DFT (PBE) run on Ho2Ni3Si5 (Ibam) finished: formation enthalpy = -0.79 eV atom⁻¹
DFT (PBEsol) run on Zn3BiPAs2 (P-6m2, hexagonal) finished: formation enthalpy = 0.18 eV atom⁻¹
PET-MAD-S 1.6 (machine-learned potential) run on ordered InCl0.25Br0.75 (Cmmm, orthorhombic) finished: formation enthalpy = -0.84 eV atom⁻¹
DFT-LDA run on HfAg3C (Pm-3m) finished: formation enthalpy = 0.88 eV atom⁻¹
DFT (PBEsol) run on potassium germanium iodide (Pm-3m, cubic) finished: formation enthalpy = -0.94 eV atom⁻¹
r2SCAN meta-GGA run on GeBi2Sb2Se7 (P3m1, trigonal) (remark: doubtful: it includes the strain energy of another functional's geometry) finished: formation enthalpy = -0.31 eV atom⁻¹
LAK run on MoPt2-type VPt2 (remark: doubtful: it includes the strain energy of another functional's geometry) finished: formation enthalpy = -0.58 eV atom⁻¹ [expt.: formation enthalpy -111.6 kJ/mol (direct synthesis calorimetry at 1473 K)]
vdW-DF-cx run on Sn3ZnO4 (P4mm, tetragonal) finished: formation enthalpy = -1.40 eV atom⁻¹